HgSc4As4S (R3m) | DFT-HSE06 | volume per atom: 28 Å3/atom
GaAl2As3 (I-4m2), at 3 GPa | DFT-PBEsol | volume per atom: 22 Å3/atom
GaAlP2 (P3m1) | MACE-MPA-0 (machine-learned potential) | volume per atom: 21 Å3/atom
NaLi2AgSr2S4 (Cm) | DFT-PBEsol | volume per atom: 21 Å3/atom
Ag2Zn2In2TeSe5 (P1) | PET-OMat-S (machine-learned potential) | volume per atom: 28 Å3/atom
Sn2GeSi5 (Cmm2) | DFT-HSE06 | volume per atom: 24 Å3/atom
MgLaAgSiGe (C2221) | DFT-PBEsol | volume per atom: 20 Å3/atom
In3Te4 (R-3m), +0.5% biaxial strain in the (0001) plane | DFT (LDA) | volume per atom: 30 Å3/atom
L12 Ag3In | MS2 | volume per atom: 18 Å3/atom [experimental value: volume = 17.79 Å³/atom (diffraction)]
Ga3P2As (P3m1), +1.5% biaxial strain in the (0001) plane | DFT-r2SCAN | volume per atom: 22 Å3/atom
NbSe3S8 (C2) | HSE06+D3(BJ) | volume per atom: 21 Å3/atom
Ga3B4Sb7 (R3m) | PET-OMat-S (machine-learned potential) | volume per atom: 23 Å3/atom